DFT-LDA predicts that the (11$\bar{2}$0) facet of AsP [R3m] (5.4 Å slab) has an ionization potential of 5.17 eV. As measured, HfO2 (monoclinic, P21/c) has a band gap of 6.0 eV (approximate). DFT (PBE) predicts that hafnium(IV) oxide (HfO$_{2}$) [P4$_{2}$/nmc] has a computed band gap of 4.68 eV. DFT (PBEsol) predicts that vanadium(IV) oxide (VO$_{2}$) [I4$_{1}$/amd] has a density of states within about 0.4 eV of the Fermi level of 0.618 states/eV per atom, a spin polarisation near the Fermi level of 87.12 % and a largest spin moment on one atom of 0.810 μB. DFT (PBE) predicts that the (110) facet of OsMnVZr [F$\bar{4}$3m] (8.8 Å slab) (remark: doubtful) has a density of states within about 0.2 eV of the Fermi level of 1.084 states/eV per atom. PET-MAD-S 1.6 (machine-learned potential) gives a Cd substitutional on Ga in Al$_{3}$GaP$_{3}$As [Pmm2] (substituted fraction x = 1/4) a substitution energy of 1.19 eV. optB86b-vdW predicts that a neutral Al vacancy in ScAl3N4 [Pm-3m] (32-atom cell) (remark: doubtful) has a net spin moment of the cell of 0.140 μB and a largest spin moment on one atom of 0.015 μB. DFT (PBE) predicts that the (10$\bar{1}$1) facet of Cu$_{3}$Ni$_{2}$ [R$\bar{3}$m] (8.7 Å slab) has a mean distance to the nearest neighbour of 2.461 Å, a distance between the film's outermost nuclei of 7.851 Å and a shortest distance between two atoms of 2.390 Å. RPBE+D3 predicts that InGaSe2 [C2/m] has an electron effective mass of 0.19 m_e. MACE-MPA-0 (machine-learned potential) gives In4N3BrCl2 [Cm] (remark: doubtful: it relaxed to a cell whose proportions differ from the given one's by over 8%) a bulk modulus of 27 GPa. r²SCAN+D3(BJ) gives a two-dimensional structure of aluminium antimonide (AlSb) [R$\bar{3}$m] (2-layer slab) a mean distance to the nearest neighbour of 2.793 Å, a height between the outermost atoms of 15.79 Å and a mean spacing of the layers of 9.627 Å. MACE-MPA-0 (machine-learned potential) gives a neutral Mg vacancy (site 2 of 3) in ZnMgO$_{2}$ [Cm] (36-atom simulation cell, with respect to the elemental phases) a formation energy of 6.60 eV. DFT (PBEsol) gives a neutral Li vacancy (site 1 of 2) in NbTaLi$_{2}$S$_{6}$ [R3] (supercell of 30 atoms) (remark: doubtful) a net spin moment of the cell of 0.434 μB and a largest spin moment on one atom of 0.029 μB. Experiment gives Al4C3 (R-3m) a formation enthalpy of -49.5 kcal/mol (rhombohedral). DFT (PBE) predicts that rhombohedral tetraaluminium tricarbide has a formation energy of -0.14 eV/atom. As measured, MgAg (Pm-3m) has a volume of 18.16 Å³/atom (diffraction). DFT (PBE) gives MgAg [R-3m] a volume of 18.5 Å³/atom. rev-vdW-DF2 predicts that ZnCdAsPS$_{6}$ [P1] (remark: doubtful: it includes the strain energy of another functional's geometry) has a formation energy of -0.40 eV/atom. DFT (PBE) predicts that HgCd$_{4}$S$_{5}$ [I$\bar{4}$m2] has a hole mass (harmonic mean over directions) of 0.230 m_e, a shear modulus (Hill average) of 17.03 GPa, a Young's modulus (Hill average) of 46.18 GPa, an elastic constant C11 of 81.88 GPa and an elastic constant C12 of 31.28 GPa. MACE-MPA-0+D3(BJ) (machine-learned potential) gives TiSiN$_{2}$O [Cc] (remark: doubtful: it relaxed to a cell whose proportions differ from the given one's by over 8%) a bulk modulus of 106 GPa. DFT (PBEsol) gives V$_{3}$Al$_{3}$N$_{8}$ [R3] a lattice constant a of 9.712 Å and a lattice constant c of 5.865 Å. MACE-MPA-0 (machine-learned potential) gives thortveitite-type YPS a formation energy of -3.40 eV/atom. PET-OMat-S (machine-learned potential) predicts that the (10$\bar{1}$0) facet of CoAuAs$_{2}$ [P$\bar{3}$m1] (13.3 Å slab) has a surface energy of 0.57 J/m2. Experimentally, bulk CdO (Fm-3m) has a smallest direct gap of 2.3 eV (approximate). HSEsol gives the (11$\bar{2}$0) facet of wurtzite cadmium monoxide [P6$_{3}$mc] (7.3 Å slab) a computed smallest direct gap of 1.906 eV. DFT (PBEsol) predicts that AlCuTa$_{2}$ [Pmmm] has a density of states within about 0.2 eV of the Fermi level of 0.524 states/eV per atom, a mean Fermi velocity of 3.763 10⁵ m/s, a shear modulus (Hill average) of 71.73 GPa, a Young's modulus (Hill average) of 190.2 GPa, a Poisson's ratio (Hill average) of 0.326 and a longitudinal speed of sound in a polycrystal of 4.775 km/s. DFT (PBE) gives a neutral H vacancy (next to 1 Fe) in SrMg2FeH8 [P-3m1] (36-atom cell, from the pure elements) a formation energy of 1.34 eV. DFT (PBEsol) predicts that the (010) facet of iron diantimonide (FeSb$_{2}$) [Pnnm] (12.9 Å slab) (remark: doubtful) has a work function of 4.69 eV.